DFT results

CsGdZnTe3 [Cmcm, No. 63] was studied in r2SCANh, where its cell volume per atom equals 37.4 Å^3/atom. As measured, CsGdZnTe3 (Cmcm) has a volume of 35.98 Å³/atom (153 K, diffraction).
Within rev-vdW-DF2, YAuGe [P6_3mc, No. 186] is found to have a formation energy per atom of -0.88 eV/atom.
neodymium tetraboride [P4/mbm, No. 127] was studied in vdW-DF3-opt2, where its a-axis lattice constant equals 7.210 Å and its c equals 4.102 Å. In the lab, it shows a = 7.22, c = 4.103 Å (295 K, powder XRD).
antifluorite magnesium germanide was studied in r2SCAN meta-GGA, where its atomisation energy per atom equals 2.79 eV/atom.
Within GLLB-SC, chalcopyrite copper aluminum disulfide (structure from r2SCAN relaxation) is found to have a computed energy gap of 3.82 eV. As measured, it has a band gap of 3.58 eV (single crystal, A exciton series limit, low temperature, exciton reflectivity).
Within r2SCAN0, Rb3Sb2Br9 [P-3m1, No. 164] is found to have a cell volume per atom of 37.0 Å^3/atom. In experiments on Rb3Sb2Br9 (P-3m1), the volume is 37.89 Å³/atom (diffraction).
Within QSGW, corundum-type Mg4Ta2O9 [P-3c1, No. 165] (structure from r2SCAN relaxation) is found to have a computed energy gap of 8.22 eV.
Within HSE06 hybrid DFT, Rb2Cu2TiS4 [P4_2/mcm, No. 132] is found to have an a-axis lattice constant of 5.652 Å and a c of 13.324 Å. In the lab, it shows a = 5.605, c = 13.154 Å (153 K, diffraction).
Within DFT (PBE), B2 TiCo [Pm-3m, No. 221] is found to have a bulk modulus K of 168 GPa. When TiCo (Pm-3m) is measured, the bulk modulus is 154 GPa.
Within B3LYP, BaFeF4 [Cmc2_1, No. 36] is found to have an a-axis lattice constant of 4.297 Å, a b lattice parameter of 15.175 Å and a c of 5.887 Å. Experimentally, it has a = 4.24, b = 14.873, c = 5.834 Å (diffraction, on the paper's own axes).
Th2Se5 [Pbcn, No. 60] was studied in RPBE, where its formation energy per atom equals -1.44 eV/atom.
potassium lead chloride [P2_1/c, No. 14] was studied in rVV10, where its computed minimum direct band gap equals 3.60 eV. In the lab, it shows a band gap of 4.79 eV (monoclinic).
antifluorite lithium oxide was studied in vdW-DF2, where its cell volume per atom equals 8.3 Å^3/atom. Experiment gives it a volume of 8.22 Å³/atom (diffraction).
rock-salt lutetium nitride was studied in rVV10, where its formation energy per atom equals -1.87 eV/atom. In the lab, it shows a formation enthalpy of -339 kJ/mol (rock salt).
Within HSEsol, RbY(TeO3)2 [Pnma, No. 62] is found to have a formation energy per atom of -1.96 eV/atom.
tantalum(V) nitride [Cmcm, No. 63] was studied in SCAN, where its computed minimum direct band gap equals 1.81 eV.
calcite-type cadmium carbonate was studied in r2SCAN meta-GGA, where its a-axis lattice constant equals 4.942 Å and its c equals 16.292 Å. Measurements on CdCO3 (R-3c) find a = 4.92, c = 16.296 Å (X-ray powder diffraction).
CdSc2S4 [Fd-3m, No. 227] (structure from r2SCAN relaxation) was studied in HSE06 with spin-orbit coupling, where its computed energy gap equals 1.94 eV. As measured, it has an optical gap of 2.3 eV (spinel, optical absorption).
Heusler Pd2HfAl [Fm-3m] was studied in revPBE+D3, where its sound velocity, longitudinal equals 4.39 km/s, its transverse sound velocity equals 1.58 km/s and its Debye characteristic temperature equals 212 K. When it is measured, the Debye temperature is 182 K (polycrystal, calorimetric, T³ term of the low-temperature heat capacity).
Cs3Nb2AsSe11 [Cc, No. 9] was studied in vdW-DF2, where its computed energy gap equals 1.07 eV.
Within r2SCAN0, B1 cadmium oxide is found to have a Debye characteristic temperature of 381 K. In experiments on it, the Debye temperature is 415 K (cubic).
rock-salt gadolinium arsenide was studied in vdW-DF2, where its formation energy per atom equals -1.53 eV/atom. Experiment gives it a formation enthalpy of -74.4 kcal/mol (NaCl structure).
Mn3Ta2O8 [I4_1/a, No. 88] (geometry: r2SCAN+U) was studied in CAM-B3LYP, where its computed energy gap equals 6.95 eV.
zinc-blende aluminum phosphide [F-43m, No. 216] was studied in B3LYP (remark: of the electrons alone, at long wavelengths), where its RI equals 2.66 and its birefringence equals 0.000. When AlP (F-43m) is measured, the refractive index is 3 (zincblende, 300 K).
europium monoxide [Fm-3m, No. 225] was studied in BEEF-vdW, where its bulk modulus K equals 90 GPa. In the lab, it shows a bulk modulus of 92 GPa.
rock-salt calcium selenide [Fm-3m, No. 225] was studied in PBE0, where its elastic constant C33 equals 111 GPa, its elastic constant C44 equals 29.0 GPa and its elastic constant C66 equals 29.0 GPa.
pyrochlore neodymium zirconate was studied in vdW-DF2, where its sound velocity, longitudinal equals 6.67 km/s, its transverse sound velocity equals 3.77 km/s and its Debye characteristic temperature equals 507 K. Experimentally, Nd2Zr2O7 (Fd-3m) has a Debye temperature of 514 K (pyrochlore, powder, calorimetric, heat capacity).
B2 NiGa [Pm-3m] was studied in r2SCANh, where its cell volume per atom equals 11.8 Å^3/atom. As measured, it has a volume of 12.02 Å³/atom (diffraction).
Within r2SCAN+rVV10, corrected for spin-orbit coupling, tetradymite-type Sb2Te2Se [R-3m, No. 166] is found to have a formation energy per atom of -0.19 eV/atom.
Within r2SCAN-L, linnaeite (tricobalt tetrasulfide) is found to have a computed energy gap of 0.33 eV.
cubic scandium fluoride was studied in PBE0, where its formation energy per atom equals -4.20 eV/atom. As measured, ScF3 (Pm-3m) has a formation enthalpy of -396 kcal/mol, or -4.293 eV/atom (298 K).
BaGa2Si2O8 [C2/c] was studied in revPBE+D3, where its high-frequency dielectric constant equals 2.84.